Computed values

| Compound | Symmetry | Case | experiment | Method | Remark | Volume [Å³/atom] |
|---|---|---|---|---|---|---|
| VPd3 | Fmmm | - | VPd3 (I4/mmm): volume 14.34 Å³/atom (diffraction) | PET-OMat-S (machine-learned potential) | - | 14.6 |
| W7Nb | P4/mmm | [110] axis strained uniaxially by +2.4% | - | SevenNet-0 (machine-learned potential) | - | 16.5 |
| Si3Ge6C | R3m | - | - | PBEsol | - | 19.7 |
| GaS2 | P-1 | - | - | LDA | doubtful: it relaxed to a cell whose proportions differ from the given one's by over 8% | 20.7 |
| CoNiInSb | Pmma | -1.5% biaxial strain in the (100) plane | - | MACE-MPA-0 (machine-learned potential) | - | 17.2 |
| TaZr4N4 | I4/m | - | - | PBEsol | - | 12.7 |
| Ni5Ir | P-62m | at 4 GPa | - | PBEsol | - | 11.0 |
| Cd2Ga2O5 | R3m | - | - | MACE-MPA-0 (machine-learned potential) | - | 13.1 |
| GaZnAu6 | Cmmm | - | - | r2SCAN | - | 16.8 |
| CuNi2AuIn2 | Cmmm | - | - | PBEsol | - | 16.7 |
| InSbF6 | C2/m | +3% uniaxial strain along [100] | - | HSE06 | - | 19.4 |
| Sn3AuBa | I4mm | - | volume 27.75 Å³/atom (293 K, diffraction) | r2SCAN | - | 28.6 |
| Hf4Ir3Au | Pm | - | - | BEEF-vdW | - | 18.7 |
| Cd3SbBr3 | Pm-3m | (111)-plane biaxial strain: -2.4% | - | PET-MAD-S 1.6 (machine-learned potential) | - | 27.5 |
| LuCaNaH6 | P-6 | (11-20)-plane biaxial strain: +0.8% | - | BEEF-vdW | - | 11.2 |
| Bi2Ge2O7 | Fd-3m | +2.4% uniaxial strain along [001] | - | HSE06 | - | 12.0 |